With r2SCAN meta-GGA, we obtain for Be2SiC2 (P63mc) a bulk modulus of 183 GPa.
Calculations on Sm2Au9Al3 (C2/c) with r2SCAN meta-GGA yield a bulk modulus of 118 GPa.
With r2SCAN meta-GGA, we obtain for LiV3B8 (P6/mmm) a bulk modulus of 199 GPa.
With r2SCAN meta-GGA, we obtain for SnBrF (P21/c) a bulk modulus of 11 GPa.
Calculations on TlAgBi2SnSe5 (R3m) with r²SCAN+rVV10 yield a bulk modulus of 51 GPa.
With r2SCAN meta-GGA, we obtain for AlIrO4 (I41md) a bulk modulus of 252 GPa.
With r²SCAN+rVV10, we obtain for K4CuIn5Se10 (P-1) a bulk modulus of 23 GPa.
Calculations on As2Se5 (Cc) with r²SCAN+rVV10 yield a bulk modulus of 15 GPa.
Calculations on YInS2 (R-3m) with r²SCAN+rVV10 yield a bulk modulus of 49 GPa.
With r2SCAN meta-GGA, we obtain for Hf3TiPt4Sn4 (P-43m) a bulk modulus of 152 GPa.
With r2SCAN meta-GGA, we obtain for FeCoB2 (Pmc21) a bulk modulus of 278 GPa.
With r2SCAN meta-GGA, we obtain for ScZrN2 (P4/mmm) a bulk modulus of 242 GPa.
Calculations on SrY5P2S4 (P-3m1) with DFT (PBEsol) yield a bulk modulus of 89 GPa.
With r²SCAN+rVV10, we obtain for Al4As2S3 (Pca21) a bulk modulus of 47 GPa.
With r²SCAN+rVV10, we obtain for Zn3Ru8Te19 (Pmn21) a bulk modulus of 100 GPa.
Calculations on GeSb2Te (P63mc) with r²SCAN+rVV10 yield a bulk modulus of 30 GPa.
In the lab, Ti2AlC (P63/mmc) shows a bulk modulus of 139.6 GPa (polycrystal, 298 K, resonant ultrasound spectroscopy). Calculations on Ti2AlC (R-3m) with r2SCAN meta-GGA yield a bulk modulus of 145 GPa.
Calculations on Na3IrB (P4/nmm) with r2SCAN meta-GGA yield a bulk modulus of 23 GPa.
With DFT (PBEsol), we obtain for ErLuTe2 (R-3m) a bulk modulus of 73 GPa.
With r²SCAN+D4, we obtain for As2Te2Se (P21/c) a bulk modulus of 19 GPa.
Experimentally, SrMnO3 (4-layer polytype, P63/mmc) has a bulk modulus of 136 GPa (powder, compression in nitrogen medium to 40 GPa). With r²SCAN+U, we obtain for SrMnO3 (Pm-3m) a bulk modulus of 189 GPa.
Calculations on LiAgHg2CdTe4 (P-42m) with r²SCAN+rVV10 yield a bulk modulus of 43 GPa.
Calculations on HfPt3Cu2Be12 (Imm2) with DFT (PBEsol) yield a bulk modulus of 177 GPa.
Calculations on YTaRu3OsSn2 (Pmm2) with r2SCAN meta-GGA yield a bulk modulus of 203 GPa.